Simulation summary

RuCo2Pd (space group P4/mmm) by DFT-PBEsol (remark: doubtful) -> net magnetic moment 0.0 μB/atom
La2FeNiGa4 (space group Amm2), under biaxial strain of +3.6% in the (001) plane, other dimensions fixed by DFT-PBE -> net magnetic moment 0.3 μB/atom
Mn2AlGa2 (space group Cmmm) by DFT (LDA) -> net magnetic moment 1.0 μB/atom
HfWTi2O8 (space group Imm2), -2.4% strain along [010], no Poisson relaxation by DFT-r2SCAN -> net magnetic moment 0.2 μB/atom
K3Cr2F9 (space group P63/mmc) by DFT-r2SCAN -> net magnetic moment 0.0 μB/atom
VWO5 (space group Pmn2_1), under biaxial strain of +2.4% in the (001) plane, other dimensions fixed by LAK -> net magnetic moment 0.1 μB/atom
TiScO3 (space group R3c) by DFT (LDA) -> net magnetic moment 0.0 μB/atom
PdMnSi (space group P-62m) by r²SCAN+rVV10 -> net magnetic moment 1.0 μB/atom
Yb3YNi4Sb4 (space group P-43m), at 12 GPa by DFT-PBEsol -> net magnetic moment 0.1 μB/atom
FeCo3S8 (space group R-3), +2% biaxial strain in the (0001) plane, other dimensions held by DFT-PBE -> net magnetic moment 0.2 μB/atom
MoCoZn2 (space group P4/mmm) by DFT-r2SCAN -> net magnetic moment 0.5 μB/atom
Ir2CoAl3 (space group C2/m) by DFT-PBE -> net magnetic moment 0.0 μB/atom
Ni4TiSiO8 (space group F-43m), +1.6% uniaxial strain along [001] by DFT-PBE -> net magnetic moment 0.6 μB/atom
MnRh6Co (space group P-6m2), uniaxially strained by -3.6% along [1-100] by DFT-PBE -> net magnetic moment 0.0 μB/atom
MnCu2S3O9 (space group P-1) by PBE+U -> net magnetic moment 0.3 μB/atom
MgCuO2 (space group Pm) by DFT-PBE -> net magnetic moment 0.2 μB/atom
Fe7Ni (space group C2/m), (001) plane strained biaxially by +1% by DFT-PBE -> net magnetic moment 2.1 μB/atom
NiCoPtAl3 (space group P4mm), on the lattice of RhCoPtAl3 by vdW-DF2 -> net magnetic moment 0.1 μB/atom
MnI2O7 (space group Cmcm) by PBE+U -> net magnetic moment 0.3 μB/atom
BaSrCoF6 (space group Aea2) by PBE+U -> net magnetic moment 0.3 μB/atom
mu-Nb6Fe7 (space group R-3m), (0001) plane strained biaxially by +2% by DFT-PBEsol -> net magnetic moment 0.7 μB/atom
Ba3Fe2TiO8 (space group Ama2) by DFT-r2SCAN -> net magnetic moment 0.0 μB/atom
cubic perovskite BaRuO3 by PW91 -> net magnetic moment 0.4 μB/atom; vs measured: saturation moment per atom = 0.16 μB (3C cubic perovskite)
V6AlIn (space group Pm-3) by DFT-r2SCAN -> net magnetic moment 0.5 μB/atom